First-principles data

| formula | symmetry | case | method | remark | result | experiment |
|---|---|---|---|---|---|---|
| CdHgS2 | Pca21 | (100) surface, 10.8 Å film | HSE06@PBE | - | computed smallest direct gap 1.921 eV | - |
| 3R-molybdenum disulfide | R3m | sheet, 1L | rev-vdW-DF2 | - | ionization potential 6.13 eV | MoS2 (2H monolayer, P63/mmc): ionisation energy 6.02 eV (monolayer, UPS) |
| Sn₂Se₃S | - | sheet | LDA | - | mean in-plane Young's modulus of the sheet 65.16 N/m | - |
| Sc₂AlN₃ (scandium aluminum nitride) | Cmc2₁ | (100) surface plane, film 16.0 angstroms in thickness | PBEsol | - | computed smallest direct gap 0.913 eV | - |
| Pt5S2Se8 | P-3m1 | Bi substituting for Se (site 2 of 4), 1 in 32 | PBE+D3(BJ) | - | substitution energy 0.53 eV | - |
| LaSb₂ (lanthanum diantimonide) | Cmce | - | PET-OMat-S (machine-learned potential) | - | volume 30.9 Å³/atom | - |
| RuAs₄ (ruthenium arsenide) | P2₁/c | (010) surface plane, film 7.6 angstroms in thickness | PBEsol | - | work function 4.77 eV | - |
| HfPtSi (hafnium platinum silicide) | Pnma | neutral V_Pt center, 24-atom supercell, referenced to the pure elements | SevenNet-l3i5 (machine-learned potential) | - | formation energy 2.53 eV | - |
| MgCdZn₆O₈ (magnesium cadmium zinc oxide) | Cm | - | MACE-MPA-0 (machine-learned potential) | - | bulk modulus 117 GPa | - |
| TiNbSi₂ (titanium niobium silicide) | Immm | Hf_Nb center, substitution level 1/8 | PET-OMat-S (machine-learned potential) | - | substitution energy -0.03 eV | - |
| SnMoSe₄ (tin molybdenum selenide) | P6̄m2 | As_Se center (next to 3 Mo), substitution level 1/16 | LDA | - | density of states within about 0.4 eV of the Fermi level 0.358 states/eV per atom | - |
| YSc₂Al₂N₅ (yttrium scandium aluminum nitride) | Immm | - | PBE | - | electron effective mass 0.33 m_e | - |
| RbNaLi2O2 | Pmn21 | - | SevenNet-0 (machine-learned potential) | - | elastic Debye temperature 319.4 K | - |
| alpha-cristobalite germanium dioxide | - | (100) surface plane, film 9.9 angstroms in thickness | PBE | doubtful: it includes the strain energy of another functional's geometry | surface energy 0.51 J/m2 | - |
| PbS (lead sulfide) | - | (001) film, ~12 Å thick, outermost Pb replaced by Cd | rev-vdW-DF2 | - | ionization potential 5.02 eV | - |
| La₂TaNbO₈ (lanthanum tantalum niobium oxide) | P2 | - | MACE-MPA-0 (machine-learned potential) | - | volume 14.1 Å³/atom | - |
| Cs₂NbSbO₆ | Fm3̄m | - | rSCAN | doubtful: it includes the strain energy of another functional's geometry | energy of mixing from CsSbO3 and CsNbO3 in the Pm-3m structure -37.14 meV/atom | - |
| Ta-W-Mo-Al compound Ta₂WMoAl₁₂ | Pmmm | - | PBEsol | - | volume 15.3 Å³/atom | - |
| R8 silicon | R3̄ | (101̄0) surface plane, 3.4-Å-thick slab passivated with hydrogen | r²SCAN | - | electron affinity 2.64 eV | - |
| In₃Ga₄P₇ (indium gallium phosphide) | P1 | Pb_In center (site 2 of 3), substitution level 1/6 | PET-OMat-S (machine-learned potential) | - | substitution energy 1.36 eV | - |
| TiGeO₄ | Cmmm | (100) surface plane, film 9.6 angstroms in thickness | PBE | - | ionization potential 7.45 eV | - |
| CsRbH2 | P4/mmm | - | PBEsol | - | volume 28.6 Å³/atom | - |
| LiSbTe₂ | R3̄m | (0001) biaxial strain ε∥ = -1%, ordered-cell indexing | PBE | - | lattice constant a 4.298 Å; lattice constant c 21.31 Å | - |
| Pb₃ZrTi₂O₉ (lead zirconium titanium oxide) | Pm | - | r²SCAN | - | computed widest gap near the Fermi level 2.402 eV; computed gap between filled and empty levels 2.402 eV | - |